First-principles data

| formula | space group | case | theory | remark | result | experimental value |
|---|---|---|---|---|---|---|
| GaAl2B2As5 | R3m | Pb substituting for Ga, 1 in 4 | DFT (r2SCAN) | - | unit-cell parameter a 3.786 Å; unit-cell edge length c 47.23 Å; mean dopant-site bond length (CN = 4) 2.664 Å; volume change per atom 2.080 % | - |
| cesium potassium oxide (CsKO2) | No. 15 | - | DFT (r2SCAN) | - | unit-cell parameter a 7.218 Å; cell length b 7.383 Å; unit-cell edge length c 6.942 Å | - |
| B2 TmCd | - | - | DFT-PBEsol | - | unit-cell parameter a 3.696 Å; mass density 9.253 g cm⁻³; mean nearest-neighbour distance 3.201 Å; shortest nearest-neighbor distance 3.201 Å | a = 3.645 Å (diffraction) |
| rhombohedral KNbO3 | R3m | As substituting for O, 1 in 21 | DFT (r2SCAN) | - | unit-cell parameter a 6.082 Å; unit-cell edge length c 7.242 Å; mean dopant-site bond length (CN = 2) 2.595 Å; volume change per atom 10.25 % | - |
| 6H-zinc sulfide | - | Te_Zn (site 2 of 3), 1 of 24 replaced | DFT (r2SCAN) | - | unit-cell parameter a 3.835 Å; unit-cell edge length c 18.92 Å; mean dopant-site bond length (CN = 4) 2.751 Å; volume change per atom 2.292 % | - |
| lanthanum platinum selenide (La6PtSe5) | No. 12 | Hf_La (site 1 of 2), 1 of 18 replaced | DFT (r2SCAN) | - | unit-cell parameter a 7.476 Å; cell length b 12.86 Å; unit-cell edge length c 7.466 Å; mean dopant-site bond length (CN = 6) 2.857 Å; volume change per atom -1.661 % | - |
| MnFe5CoNi5 intermetallic | No. 99 | - | DFT-PBEsol | - | unit-cell parameter a 2.452 Å; unit-cell edge length c 21.17 Å | - |
| In2GaAlSb4 | Amm2 | Mg substituting for In, 1 in 8 | DFT (r2SCAN) | - | unit-cell parameter a 4.475 Å; cell length b 8.965 Å; unit-cell edge length c 12.75 Å; mean dopant-site bond length (CN = 4) 2.773 Å; volume change per atom -0.334 % | - |
| tin telluride (Sn3Te) | No. 123 | Sb_Sn (next to 4 Sn and 2 Te), 1 of 24 replaced | DFT (r2SCAN) | - | unit-cell parameter a 4.394 Å; unit-cell edge length c 6.225 Å; mean dopant-site bond length (CN = 6) 3.106 Å; volume change per atom 0.157 % | - |
| hafnium zirconium tantalum sulfide (Hf3ZrTaS10) | No. 156 | Ti_Hf (site 2 of 3), 1 of 9 replaced | rVV10 | - | unit-cell parameter a 3.611 Å; unit-cell edge length c 29.26 Å; mean dopant-site bond length (CN = 6) 2.479 Å; volume change per atom -0.888 % | - |
| Pb3SnS2Se2 | Pmm2 | - | DFT (r2SCAN) | - | unit-cell parameter a 4.251 Å; cell length b 6.069 Å; unit-cell edge length c 8.609 Å | - |
| Tl2Pt2O7 pyrochlore | - | Cd_Tl, 1 of 8 replaced | DFT (r2SCAN) | - | unit-cell parameter a 10.18 Å; mean dopant-site bond length (CN = 8) 2.412 Å; volume change per atom -0.288 % | - |
| niobium nitride (Nb3N2) | No. 167 | - | DFT (r2SCAN) | - | unit-cell parameter a 5.262 Å; unit-cell edge length c 15.55 Å | - |
| barium cadmium sulfide (Ba2CdS3) | No. 62 | Sr_Ba (10-fold site), 1 of 16 replaced | DFT (r2SCAN) | - | unit-cell parameter a 8.970 Å; cell length b 4.363 Å; unit-cell edge length c 17.30 Å; mean dopant-site bond length (CN = 10) 3.380 Å; volume change per atom -0.684 % | - |
| Hf7Nb12Mo2W7C21 | No. 146 | far configuration | DFT (r2SCAN) | - | unit-cell parameter a 8.300 Å; unit-cell edge length c 30.49 Å; minimum distance between the two molybdenum atoms 6.803 Å | - |
| Pt2SSe3 | - | 2D sheet | DFT (r2SCAN) | - | unit-cell parameter a 3.661 Å; cell length b 12.68 Å; vertical distance between the top and bottom atoms 2.800 Å | - |
| CaP | P-62m | - | DFT (r2SCAN) | - | unit-cell parameter a 7.635 Å; unit-cell edge length c 5.727 Å | - |
| tantalum disilicide | No. 153 | Cu_Ta, 1 of 9 replaced | DFT (r2SCAN) | - | unit-cell parameter a 4.752 Å; unit-cell edge length c 6.586 Å; mean dopant-site bond length (CN = 10) 2.673 Å; volume change per atom -0.313 % | - |
| AlB2-type MnB2 | P6/mmm, #191 | Mn-site Y, 1 out of 8 | DFT (r2SCAN) | - | unit-cell parameter a 3.042 Å; unit-cell edge length c 3.219 Å; mean dopant-site bond length (CN = 12) 2.475 Å; volume change per atom 9.136 % | - |
| Y5Pd4In | P4/mmm | - | DFT-PBEsol | - | unit-cell parameter a 3.491 Å; unit-cell edge length c 17.81 Å; mass density 7.535 g cm⁻³; mean nearest-neighbour distance 3.018 Å; shortest nearest-neighbor distance 2.985 Å | - |
| ilmenite NiTiO3 | R-3 | Hf substituting for Ni, 1 in 8 | DFT (r2SCAN) | not the ground state | unit-cell parameter a 5.049 Å; unit-cell edge length c 13.89 Å; mean dopant-site bond length (CN = 6) 2.084 Å; volume change per atom 2.239 % | - |
| ScPd5Al4 intermetallic | No. 123 | - | DFT (r2SCAN) | - | unit-cell parameter a 3.056 Å; unit-cell edge length c 15.94 Å | - |
| A15 Ta3Au | - | Nb_Au, dopant: Nb, 6.25% | DFT (r2SCAN) | - | unit-cell parameter a 5.214 Å; mean dopant-site bond length (CN = 12) 2.882 Å; volume change per atom 0.313 % | - |
| MnFe6Pt2Ni intermetallic | No. 99 | Co_Fe (next to 8 Fe and 4 Ni), dopant: Co, 3.33% | DFT-PBEsol | doubtful | unit-cell parameter a 2.667 Å; unit-cell edge length c 16.70 Å; mean dopant-site bond length (CN = 12) 2.503 Å; volume change per atom -0.096 % | - |
| Sr2CaPt4Ga3 intermetallic | No. 21 | - | DFT-PBEsol | - | unit-cell parameter a 6.015 Å; cell length b 6.016 Å; unit-cell edge length c 11.31 Å | - |
| magnesium cadmium mercury telluride (Mg2CdHgTe4) | No. 156 | Bi_Hg, 1 of 4 replaced | DFT (r2SCAN) | - | unit-cell parameter a 4.637 Å; unit-cell edge length c 15.19 Å; mean dopant-site bond length (CN = 4) 3.105 Å; volume change per atom 2.119 % | - |
| rocksalt neodymium phosphide | - | Sc_Nd, 1 of 16 replaced | DFT-PBEsol | - | unit-cell parameter a 5.735 Å; mean dopant-site bond length (CN = 6) 2.781 Å; volume change per atom -2.071 % | - |
| scandium vanadium aluminum oxide (ScV2AlO6) | No. 146 | - | DFT (r2SCAN) | - | unit-cell parameter a 5.041 Å; unit-cell edge length c 13.68 Å | - |
| Tl2SeI4 | No. 139 | - | DFT (r2SCAN) | - | unit-cell parameter a 8.124 Å; unit-cell edge length c 8.996 Å | - |
| yttrium molybdenum oxide (Y2Mo2O7) | No. 227 | H_O (next to 4 Y), 1 of 28 replaced | DFT (r2SCAN) | - | unit-cell parameter a 10.26 Å; mean dopant-site bond length (CN = 4) 2.271 Å; volume change per atom -0.169 % | - |
| Ag12AlGa5 intermetallic | No. 189 | - | DFT (r2SCAN) | doubtful: the k-mesh, or the interpolation on it, may be too coarse | unit-cell parameter a 7.716 Å; unit-cell edge length c 5.837 Å | - |
| rubidium iron oxide (Rb3FeO3) | No. 12 | Cd_Fe, 1 of 4 replaced | hybrid DFT (HSE06) | - | unit-cell parameter a 7.487 Å; cell length b 11.64 Å; unit-cell edge length c 6.892 Å; mean dopant-site bond length (CN = 4) 2.215 Å; volume change per atom 2.583 % | - |